DFT results

When CaTe (Fm-3m) is measured, the volume is 31.93 Å³/atom (diffraction). Calculations on CaTe (space group F-43m) with HSEsol yield a V/N of 43.4 Å³/atom.
With r²SCAN linear response, Monte Carlo, we obtain for tetragonal RbFeO₂ (space group I4̄2d) (transition: Néel) a linear-response Néel temperature TN of 1082 K.
Calculations on Mg3V2O5 (space group C2/m) with r2SCAN yield a theoretical Eg of 1.96 eV.
In experiments on Sr2Bi2O2Se3 (P21/c), the volume is 24.33 Å³/atom (295 K, diffraction). With PBE, we obtain for monoclinic Sr₂Bi₂O₂Se₃ (space group C2/m) a V/N of 25.4 Å³/atom.
Calculations on trigonal Tm₂WO₆ (space group P312) with PBE yield a V/N of 13.3 Å³/atom.
Calculations on orthorhombic ordered Mg₀.₅Zn₀.₅Te (space group Pna2₁) with r²SCAN+rVV10 yield a theoretical Eg of 2.49 eV.
Calculations on monoclinic TlScZrS₆ (space group C2/m) with r²SCAN+rVV10 yield an E_compound − E_competing phases of 26 meV per atom.
Calculations on tetragonal CuMoF₄ (space group I4₁md) with r²SCAN+U yield a magnetic moment of 0.00 μB/atom.
With r2SCAN, we obtain for tetragonal Mn₃Fe₄Pt₆Al₇ (space group P4mm) a largest atomic magnetic moment of 4.06 μ_B, a magnetic polarization J of 0.19 T, an abs(P(EF)) of 9 % and an energy of the lowest non-ferromagnetic order relative to the ferromagnetic state of -68 meV per magnetic atom.
Calculations on monoclinic Cs₅Pb₆O₉ (space group C2/m) with r2SCAN yield a V/N of 28.8 Å³/atom.
Calculations on Rb2Se2 (space group P-62m) with HSEsol yield a V/N of 37.3 Å³/atom.
With r2SCAN, we obtain for rhombohedral NaSrFe₂O₆ (space group R3) a V/N of 11.6 Å³/atom.
With r2SCAN, we obtain for NaNO3 (space group Fdd2) a magnetic moment of 0.00 μB/atom.
Calculations on tetragonal Ba₂BiCoO₆ (space group I4/mmm) (transition: Néel) with r²SCAN+U fit to orders, mean field yield a mean-field Néel temperature T_N from energy mapping of 305 K.
As measured, KCuThS3 (Cmcm) has a band gap of 2.95 eV (optical measurement). Calculations on orthorhombic KCuThS₃ (space group Cmcm) with HSE06 yield a theoretical Eg^dir of 2.98 eV.
Calculations on orthorhombic K₅V₁₀O₄F₁₇ (space group Cmmm) with r²SCAN+U yield a formation energy of -2.73 eV/atom.